GW (G₀W₀@PBE) gives ScSeCl (No. 216) a calculated energy gap of 2.6 eV. hybrid DFT (HSE06) predicts that Ta₃As (No. 223) has a calculated energy gap of 0.0 eV. AM05 gives β-NbNO (+1% (010) biaxial strain) a calculated energy gap of 1.7 eV. Experiment gives NbNO (P21/c) a band gap of 2.1 eV (film). HISS+SOC predicts that Hf₂BiNaO₆ (No. 44) (uniaxial strain ε = +2% along [001]) has a calculated energy gap of 4.6 eV.